Calculated properties

In2CoSc3 in P4/mmm, tetragonal by WC -> average DOS within approximately ±0.4 eV of the Fermi level 0.682 states/eV per atom, maximum local spin moment 0.740 μB
ordered Ba0.5Ca0.5RhGe in P4mm, tetragonal, neutral rhodium vacancy, vs. pure elements, 24 atoms/cell by LDA (remark: doubtful: it includes the strain energy of another functional's geometry) -> E_f 2.05 eV
TaNi2Al in Fm-3m, (110) surface, 10.5 Å film by HSE06 -> E_vac − E_F 4.45 eV
BeMgSe2 in I-42d, tetragonal by PBEsol -> C13 50.89 GPa, C33 71.52 GPa, C44 38.60 GPa, isotropic Poisson ratio (VRH) 0.309, polycrystalline P-wave velocity 5.086 km/s, polycrystalline shear wave velocity 2.672 km/s
VMo3SeTe7 in P3m1, trigonal, substitutional bismuth impurity at the tellurium site (site 6 of 7), 1/21 substitution by LDA (remark: doubtful: the moment doesn't fit the electron count, so bands are partly filled on this k-mesh) -> net spin magnetic moment per cell 3.038 μB, maximum local spin moment 0.877 μB
AlZnMg in P31m, trigonal, neutral aluminum-on-zinc antisite defect (next to 3 Al and 6 Mg), simulation box of 27 atoms by PBEsol+D3 -> average DOS within approximately ±0.4 eV of the Fermi level 0.328 states/eV per atom
Bi2CaO4 (010) surface in Fdd2, orthorhombic, 6.0 Å thin film by SOGGA (remark: doubtful: it includes the strain energy of another functional's geometry) -> E_surf 0.51 J/m^2
tantalum(IV) telluride (TaTe2) in P-6m2, hexagonal by rVV10 -> average DOS within approximately ±0.4 eV of the Fermi level 0.752 states/eV per atom
RhAg2Zn3 in P4/mmm by r²SCAN -> lattice parameter a 2.983 Å, unit-cell parameter c 9.980 Å, density ρ 9.624 g/cc, mean distance to the closest neighbouring atom 2.657 Å, average distance from Ag to its 14 nearest neighbors 2.908 Å
Al3Fe2Ca in Cmcm, orthorhombic, neutral iron vacancy, vs. pure elements, 24 atoms/cell by PBEsol -> E_f 1.44 eV
AgW7 (100) surface in Cmmm, orthorhombic, 7.9 Å thin film by PET-OMat-S (machine-learned potential) -> E_surf 3.23 J/m^2
AlInMgSe4 in I-4, tetragonal, substitutional silicon impurity at the aluminum site, 1/8 substitution by LDA (remark: doubtful: it includes the strain energy of another functional's geometry) -> substitution energy E_sub 2.39 eV
BiY2Te in R-3m, rhombohedral, substitutional iodine impurity at the tellurium site, 1/7 substitution by r2SCAN+rVV10 -> substitution energy E_sub 1.22 eV
tin sesquiselenide (Sn2Se3) in P-3m1, trigonal by r2SCAN+D3(BJ) -> lattice parameter a 3.997 Å, unit-cell parameter c 9.427 Å, density ρ 6.040 g/cc, mean distance to the closest neighbouring atom 2.774 Å, avg. interlayer spacing 9.427 Å
In2Au3Pd6Sb (001) surface in Immm, orthorhombic, 19.3 Å thin film by r²SCAN -> average DOS within approximately ±0.2 eV of the Fermi level 0.439 states/eV per atom
ZrPbK2Se4 in P2/m, monoclinic, substitutional strontium impurity at the potassium site (site 1 of 2), 1/8 substitution by PBEsol -> substitution energy E_sub -0.65 eV
Ga2ScY2 in P4/mbm, tetragonal, neutral gallium vacancy, vs. pure elements, 30 atoms/cell by r2SCAN+SOC -> E_f 2.28 eV
M-yttrium orthoniobate, substitutional gadolinium impurity at the yttrium site, 1/4 substitution by OFR2 -> net spin magnetic moment per cell 7 μB, maximum local spin moment 6.647 μB
Sn2V4Nb3 (11-20) surface in P-3m1, trigonal, 9.0 Å thin film by PET-MAD-S 1.6 (machine-learned potential) -> E_surf 2.09 J/m^2
AuPS2 in Pm, monoclinic, two-dimensional structure, 1 ML by r2SCAN+D3(BJ) -> E_form -0.11 eV/atom
GaLiK2As2 in Cmce, orthorhombic by r2SCAN+rVV10 -> E_form -0.72 eV/atom
Mn2Fe5Co in I4mm, (100) surface, 9.8 Å film by HSE06 -> calculated E_gap 0.00 eV
platinum monosilicide (PtSi) in I4/mcm, tetragonal, (100) surface, 8.2 Å thin film by PBEsol -> E_surf 1.31 J/m^2
YRhGe in Pnma, (110) surface, 9.1 Å film by r²SCAN (remark: doubtful: the cells may differ in a second way, such as a distortion that only some of them made, so their differences needn't come from the stated change) -> E_surf 1.78 J/m^2
Ba2Cu2SO3 in Fmmm by PBEsol -> average DOS within approximately ±0.4 eV of the Fermi level 0.415 states/eV per atom, Hill-averaged shear modulus G_H 39.11 GPa, E_VRH 102.2 GPa, highest Gamma-point phonon wavenumber of the calculated cell 595.4 1/cm, isotropic Poisson ratio (VRH) 0.306, polycrystalline P-wave velocity 4.888 km/s
AgScSrSSe2 in Cmcm, orthorhombic, neutral lithium in an interstitial position, simulation box of 36 atoms by r²SCAN -> largest atomic shift in the host crystal 0.404 Å
ordered In1.5Al0.5NAs in Pm, monoclinic by r²SCAN -> lattice parameter a 6.314 Å, length of lattice vector b 3.786 Å, unit-cell parameter c 7.525 Å, density ρ 5.139 g/cc, mean distance to the closest neighbouring atom 2.174 Å, average distance from As to its 4 nearest neighbors 2.593 Å
BaCaAu2 in Fm-3m by HSEsol -> calculated E_gap 0.00 eV
ordered Mg0.25Zn0.75S0.75Se0.25 (11-20) surface in P3m1, trigonal, 5.8 Å thin film by r²SCAN -> E_vac − E_VBM 6.23 eV
tantalum(IV) selenide (TaSe2) in R-3m, rhombohedral, two-dimensional structure, 4L by HSEsol -> E_vac − E_F 4.81 eV; vs experiment: TaSe2 (P63/mmc): work function = 5.5 eV (film, 4 layers, in-situ ultraviolet photoemission)
HfCu2Sr2Se5 (010) surface in C2/m, monoclinic, 8.0 Å thin film by HSE06 (remark: doubtful: it includes the strain energy of another functional's geometry) -> E_surf 0.44 J/m^2
dihafnium nitride (Hf2N) in Pnnm, orthorhombic, (001) surface, 8.0 Å thin film by LDA+SOC -> average DOS within approximately ±0.2 eV of the Fermi level 0.796 states/eV per atom